Computed values

TaSmCa2O6 in No. 4
functional: HSE06
remark: 4f levels left out
theoretical least direct gap: 6.12 eV

MgGe3Te4 in R-3m
functional: r2SCAN+rVV10
volume: 26.3 Å³ per atom

WBeSiO6 in No. 149
functional: DD-r2SCANH with spin-orbit coupling
excess of the least direct gap over the band gap by DD-r2SCANH: 0.58 eV

Tl2SiF6 in P-3m1
functional: HSE06
theoretical band gap: 6.27 eV

InBiS3 in No. 62
functional: HSE06
theoretical least direct gap: 2.41 eV
observed: InBiS3 (Pnma): band gap = 1.3 eV (film, 500 nm, optical absorption)

Zn9Ga4Te11 in Pm
functional: r2SCAN+rVV10
density: 5.60 g/cm³
cohesive energy: 2.73 eV/atom

Al5Zn in No. 194
functional: r2SCAN
theoretical band gap: 0.00 eV

MnLa3ON4 in No. 140
functional: r2SCAN+U
net moment: 0.00 μB per atom

MgAg2SiS4 in No. 82
functional: HSE06+D3
volume: 20.9 Å³ per atom

Al2Zr3O12B2 in No. 148
functional: r2SCAN
bulk modulus: 174 GPa

uranium disilicide in No. 141
functional: r2SCAN
volume: 18.7 Å³ per atom
observed: volume = 18.14 Å³/atom (diffraction)

Bi6CeO12 in No. 1
functional: r2SCANh
energy of formation: -1.54 eV per atom

Y3PN4 in No. 160
functional: r2SCAN
shear modulus: 87 GPa
Young's modulus: 218 GPa

CrGeTaN4 in P4122
functional: r2SCAN
largest atomic moment: 2.25 μB
magnetisation: 0.00 T
lead of parallel spins over the best other order: -105 meV per magnetic atom

WTiO5 in No. 79
functional: r2SCAN+U
electronic permittivity: 5.19
lowest optical vibration at Γ: 46 cm⁻¹
highest vibration at Γ, with the longitudinal shift: 1043 cm⁻¹
lowest polar vibration: 46 cm⁻¹
static birefringence: 0.82

Rb12Th6Se19 in P1
functional: HSE06
theoretical band gap: 2.93 eV

Zr3O3N2 in Cmcm
functional: r2SCAN with the gap of HSE06, with independent particles
highest principal long-wave refractive index: 2.33
energy of the single oscillator that stands for its dispersion: 7.2 eV

Ag3PtMg3Li in No. 166
functional: r2SCAN+rVV10
theoretical band gap: 0.00 eV

LiAlMo2N4 in P-3m1
functional: r2SCAN
energy of formation: -0.93 eV per atom

La4As3 in No. 220
functional: r2SCAN+rVV10
density: 6.70 g/cm³
energy above competing phases: 22 meV/atom
cohesive energy: 5.27 eV/atom
states at Fermi level: 1.07 per eV per atom

Se5S in No. 13
functional: r2SCAN+rVV10
volume: 27.5 Å³ per atom

Na3Li2Cu3Ti4O12 in C2/m
functional: r2SCAN+U
shear modulus: 52 GPa
Young's modulus: 136 GPa

Zr3GeN2(10-12) surface in No. 194
functional: r2SCAN
surface energy: 1.66 J/m²

ordered In0.5Al1.5S3 in No. 146
functional: HSE06
theoretical least direct gap: 3.39 eV
theoretical band gap with spin-orbit coupling: 3.14 eV
density: 3.53 g/cm³
energy above competing phases: 62 meV/atom

monoclinic tungsten(IV) oxide
functional: r2SCAN
net moment: 0.00 μB per atom

Ca2VO4 in Pbam
functional: r2SCAN+U
energy of formation: -3.02 eV per atom

Pb2Ag5O6 in No. 162
functional: phonons alone in r2SCAN, at 300 K
mean free path of electrons at 300 K in r2SCAN: 10.4 nm

ordered Mg0.5Cd0.5Se0.25S0.75 in No. 160
functional: r2SCAN
shear modulus: 18 GPa
Young's modulus: 49 GPa

NiTi2O5 in Cmcm
functional: r2SCAN+U
density: 4.29 g/cm³
energy above competing phases: 34 meV/atom

GaCuSi2As4 in No. 7
functional: HSE06
highest vibration at Γ, without the longitudinal shift, in HSE06: 422 cm⁻¹
strength of the strongest infrared line in HSE06: 264 km/mol per formula unit
strength per volume of all the infrared lines in HSE06: 6.97 km/mol per Å³
share of the strongest infrared line in the strength of all, in HSE06: 22 %
frequency of the strongest infrared line in HSE06: 399 cm⁻¹

NbKO2F2(120) surface in No. 57
functional: r2SCAN
surface energy: 0.41 J/m²

Ca2Hf2ON3 in R-3m
functional: r2SCAN
energy of formation: -2.08 eV per atom